compound & space group & case & functional & remark & result & experiment \\
\hline
W$_{3}$TeO$_{12}$ & Pmm2, orthorhombic & - & GGA-PBEsol & - & ΔH$_{f}$ -1.84 eV/atom & - \\
SnSi$_{3}$C$_{4}$ & P$\bar{4}$3m, cubic & uniaxial [111] strain of +0.5% & GGA-PBEsol & - & lowest optical phonon frequency at Γ (imaginary shown as negative) 217.2 cm^-1 & - \\
orthorhombic PtSi & Pnma, orthorhombic & (001)-plane biaxial strain: -1.2% & r²SCAN & - & DOS within ~0.2 eV of E$_{F}$ 0.235 states/eV per atom; E$_{strain}$ 4.097 meV/atom; average in-plane stress (tensile positive) -3.549 GPa & - \\
CoNi$_{3}$Si$_{8}$ & Pmmm, orthorhombic & (001)-plane biaxial strain: -2% & DFT-LDA & - & DOS within ~0.4 eV of E$_{F}$ 0.208 states/eV per atom & - \\
HfZrMo$_{2}$O$_{8}$ & Pmmm, orthorhombic & - & BLYP & - & largest single-site spin moment (m$_{max}$) 1.767 μB & - \\
NiPd & P4/nmm & - & EAM (force field) & - & modulus of rigidity (Hill average) 51.32 GPa; VRH Young's modulus 139.0 GPa; elastic constant C$_{11}$ 241.5 GPa; elastic constant C$_{12}$ 96.80 GPa; elastic constant C$_{13}$ 142.5 GPa; elastic constant C$_{33}$ 187.4 GPa & - \\
1T-PdSe2 & P-3m1 & at 3 GPa & PET-MAD-S 1.6 (machine-learned potential) & - & cell volume per atom 19.2 Å³/atom & PdSe2 (Pbca) at ambient pressure: volume 21.20 Å³/atom (diffraction) \\
rock-salt LiCl & Fm$\bar{3}$m, cubic & - & GW (G₀W₀@PBE) & - & theoretical smallest direct gap 9.014 eV & band gap 9.4 eV (rock salt, mostly low-temperature values) \\
BaSrZr$_{2}$O$_{6}$ & P4/mmm, tetragonal & - & DFT-LDA & - & cell volume per atom 13.9 Å³/atom & - \\
K$_{2}$LiFeP$_{2}$ & Ibam, orthorhombic & - & GGA-PBE & - & largest single-site spin moment (m$_{max}$) 2.690 μB & - \\
cubic RuSnBa$_2$O$_6$ & Fm$\bar{3}$m, #225 & - & SevenNet-l3i5 (machine-learned potential) & - & isotropic aggregate V$_{P}$ 5.916 km/s; isotropic aggregate V$_{S}$ 3.175 km/s; θ$_{D}$ from the mean sound velocity 436.3 K & - \\
Ta$_{2}$O$_{5}$ & Cmmm, orthorhombic & +3% [001] uniaxial strain, lateral dimensions fixed & GGA-PBE & doubtful & E$_{strain}$ 24.40 meV/atom & - \\
InGaO$_{3}$ & R3c, rhombohedral & (0001)-plane biaxial strain: -3% & GLLB-SC & - & CBM effective mass 0.25 mₑ & - \\
TlAlSSe & R3m, rhombohedral & (0001) biaxial strain, ε$_{∥}$ = +2.25%, ε$_{⊥}$ = 0 & GGA-PBEsol & without LO-TO splitting & ω$_{max}$(Γ) 344 cm^-1 & - \\
LiZnCoF$_{6}$ & P4$_{2}$nm, tetragonal & - & PBE+U & - & ΔH$_{f}$ -2.58 eV/atom & - \\
GeSi$_{15}$ & Amm2, orthorhombic & (010)-plane biaxial strain: +1% & r²SCAN & - & hole effective mass m$_{h}$* harmonically averaged over directions 0.214 mₑ; E$_{strain}$ 2.718 meV/atom; average in-plane stress (tensile positive) 2.144 GPa & - \\
Ba$_{2}$ZrTiO$_{6}$ & P4/mmm, tetragonal & - & GGA-PBE & - & a 5.830 Å; lattice parameter c 4.160 Å; density ρ 5.986 g/cc; mean nearest-neighbour (NN) spacing 2.206 Å; minimum first-shell distance around Ti 1.998 Å; distance from Ti to its farthest first-shell neighbor 2.080 Å & - \\
Li2CrGeO5 & Pmn21 & - & PBE+U & - & total magnetic moment per atom 0.22 Bohr magnetons per atom & - \\
Co & Fm$\bar{3}$m, cubic & - & GGA-PBEsol & doubtful & density ρ 9.426 g/cc & density 8.8 g/cm³ (fcc, 298 K) \\
L12 Au$_{3}$Ag & - & - & r²SCAN & doubtful & mean carrier speed at the Fermi energy 10.74 10⁵ m/s & - \\
GeO$_{2}$ & Pccn, orthorhombic & (001)-plane biaxial strain: +4.5% & GGA-PBEsol & - & CBM effective mass 0.36 mₑ & - \\
Li$_{2}$TaNbO$_{6}$ & P4/mmm, tetragonal & - & GGA-PBEsol & doubtful & hole effective mass m$_{h}$* harmonically averaged over directions 1.701 mₑ & - \\
beta-AgMgSb & P4/nmm & - & DFT-LDA & - & DOS within ~0.2 eV of E$_{F}$ 0.329 states/eV per atom; modulus of rigidity (Hill average) 15.88 GPa; VRH Young's modulus 44.10 GPa; elastic constant C$_{11}$ 96.03 GPa; elastic constant C$_{12}$ 37.27 GPa; elastic constant C$_{13}$ 54.94 GPa & AgMgSb (I-4c2): Young's modulus 55 GPa (polycrystal, nanostructure, indentation) \\
GeSe & - & two-dimensional crystal & rev-vdW-DF2 & - & theoretical smallest direct gap 1.138 eV & - \\
CdCO$_{3}$ & R$\bar{3}$c, rhombohedral & same cell size and shape as MgCO$_{3}$ & GGA-PBEsol & without LO-TO splitting & ω$_{max}$(Γ) 1571 cm^-1 & - \\
HfPt$_{6}$Si$_{6}$ & P6/mmm, hexagonal & pressure: 10 GPa & DFT-LDA & doubtful & DOS within ~0.4 eV of E$_{F}$ 0.440 states/eV per atom & - \\
Mn$_{2}$PCl & P3m1, trigonal & antiferromagnetic order between adjacent (11$\bar{2}$0) planes & PW91 & - & DOS within ~0.2 eV of E$_{F}$ 0.727 states/eV per atom; largest single-site spin moment (m$_{max}$) 3.472 μB & - \\
Cd2HfSnO6 & R3 & on the lattice of Zn2HfSnO6 & GGA-PBE & - & theoretical smallest direct gap 2.361 eV & - \\
Cu$_{4}$In$_{3}$GaO$_{8}$ & P$\bar{3}$m1, trigonal & - & GGA-PBEsol & - & ΔH$_{f}$ -1.20 eV/atom & - \\
W3MoS4Se4 & P3m1 & -2% biaxial strain in the (0001) plane & PBE+D3(BJ) & doubtful & hole effective mass m$_{h}$* harmonically averaged over directions 0.889 mₑ & - \\
HfSiO$_{4}$ & F$\bar{4}$3m, cubic & pressure: 1.5 GPa & GGA-PBE & - & theoretical E$_{g}$ 4.84 eV & HfSiO4 (amorphous) at ambient pressure: band gap 6.0 eV \\
In$_{5}$Ga$_{3}$Te$_{8}$ & C2, monoclinic & +0.75% shear deformation between [100] and [010] & PET-OMAD-S (machine-learned potential) & - & E$_{strain}$ 0.083 meV/atom; shear component of the stress tensor 0.127 GPa & - \\